CS2 (P4_2/mnm), (001) biaxial strain, ε = +0.75% by HSE06+D3 (remark: without LO-TO splitting) -> highest Γ-point phonon frequency 1553 cm⁻¹; vs lab value: unstrained CS2 (Cmce): highest zone-centre phonon 1530 cm⁻¹ (ATR infrared)
LuPtSi (I4_1md) by MACE-MPA-0 (machine-learned potential) (remark: without LO-TO splitting) -> highest Γ-point phonon frequency 359 cm⁻¹
Na4Ga4As3P (P1) by PET-OMAD-S (machine-learned potential) (remark: without LO-TO splitting) -> highest Γ-point phonon frequency 283 cm⁻¹
CaGaAsO (P6_3mc) by DFT-PBEsol (remark: without LO-TO splitting) -> highest Γ-point phonon frequency 618 cm⁻¹
ZrTe3Se (Ama2) by DFT-PBEsol (remark: without LO-TO splitting) -> highest Γ-point phonon frequency 227 cm⁻¹
Hf5Fe4Al (P4/mmm) by DFT-PBEsol (remark: without LO-TO splitting) -> highest Γ-point phonon frequency 278 cm⁻¹
Y2CoPt3Si4 (P-4m2) by SevenNet-l3i5 (machine-learned potential) (remark: without LO-TO splitting) -> highest Γ-point phonon frequency 370 cm⁻¹
Ta5WCo4 (P4/mmm) by DFT-HSE06 (remark: without LO-TO splitting) -> highest Γ-point phonon frequency 233 cm⁻¹
Ba2TlPCl2 (P-6m2), -0.75% uniaxial strain parallel to [1-100] by DFT-PBEsol (remark: without LO-TO splitting) -> highest Γ-point phonon frequency 249 cm⁻¹
C6H9FO4 (P212121), at 6 GPa by rVV10 (remark: without LO-TO splitting) -> highest Γ-point phonon frequency 3243 cm⁻¹
Hf3SnO2 (C2/m) by SevenNet-0 (machine-learned potential) (remark: without LO-TO splitting) -> highest Γ-point phonon frequency 529 cm⁻¹
Pd2In3Bi (Fmm2) by DFT-r2SCAN (remark: without LO-TO splitting) -> highest Γ-point phonon frequency 184 cm⁻¹
ordered Mg0.4Hg0.6Se (I-4m2) by PET-MAD-S 1.6 (machine-learned potential) (remark: without LO-TO splitting) -> highest Γ-point phonon frequency 302 cm⁻¹
InPb2 (I4/mmm) by DFT-PBEsol (remark: without LO-TO splitting) -> highest Γ-point phonon frequency 89 cm⁻¹
NiSiP2 (P-4m2) by GAM (remark: without LO-TO splitting) -> highest Γ-point phonon frequency 533 cm⁻¹
Pb4MgS5 (I4) by PET-OMAD-S (machine-learned potential) (remark: without LO-TO splitting) -> highest Γ-point phonon frequency 235 cm⁻¹
MnFe3Co2 (Pm) by MEAM (force field) (remark: without LO-TO splitting) -> highest Γ-point phonon frequency 295 cm⁻¹
C7H12Cl6N6O6 (C2), P = 3 GPa by r²SCAN+D3(BJ) (remark: without LO-TO splitting) -> highest Γ-point phonon frequency 3748 cm⁻¹
COS (R3m), P = 1 GPa by r²SCAN+D3(BJ) (remark: without LO-TO splitting) -> highest Γ-point phonon frequency 2051 cm⁻¹; vs lab value: COS (R3m): highest zone-centre phonon 2004 cm⁻¹ (film, 65 K, infrared transmission at normal incidence)
TlTe (I4/mcm), at the lattice parameters of TlSe by DFT-PBEsol (remark: without LO-TO splitting) -> highest Γ-point phonon frequency 155 cm⁻¹
TlYbBr3 (Pm-3m) by MACE-MPA-0 (machine-learned potential) (remark: without LO-TO splitting) -> highest Γ-point phonon frequency 155 cm⁻¹
WRh3 (Pm-3m) by HSEsol (remark: without LO-TO splitting) -> highest Γ-point phonon frequency 232 cm⁻¹
Pt3AgZn2 (P4/mmm) by DFT-PBEsol (remark: without LO-TO splitting) -> highest Γ-point phonon frequency 222 cm⁻¹
MnZn3Te2Se2 (Cmm2) by DFT-r2SCAN (remark: not the ground state; without LO-TO splitting) -> highest Γ-point phonon frequency 239 cm⁻¹
YPd2Sn2 (I4/mmm) by DFT-PBEsol (remark: without LO-TO splitting) -> highest Γ-point phonon frequency 214 cm⁻¹
Ti3Ni5Al4 (Pmm2) by MACE-MPA-0 (machine-learned potential) (remark: doubtful: it relaxed to a cell whose proportions differ from the given one's by over 8%; without LO-TO splitting) -> highest Γ-point phonon frequency 405 cm⁻¹
MgCdHgSe3 (C222_1) by DFT-PBEsol (remark: without LO-TO splitting) -> highest Γ-point phonon frequency 284 cm⁻¹
C3H6N2S (P21/c), at 0.5 GPa by r²SCAN+D3(BJ) (remark: without LO-TO splitting) -> highest Γ-point phonon frequency 3539 cm⁻¹
Ag2Sc2Te3Se (Pc) by PET-OMAD-S (machine-learned potential) (remark: without LO-TO splitting) -> highest Γ-point phonon frequency 276 cm⁻¹
Pb4Hf3RuO12 (P4/mmm) by SevenNet-0 (machine-learned potential) (remark: without LO-TO splitting) -> highest Γ-point phonon frequency 725 cm⁻¹
SmPt2Zn2 (P4/mmm) by MACE-MPA-0 (machine-learned potential) (remark: without LO-TO splitting) -> highest Γ-point phonon frequency 217 cm⁻¹
BAl3P3As (P3m1) by PBEsol+D3(BJ) (remark: without LO-TO splitting) -> highest Γ-point phonon frequency 695 cm⁻¹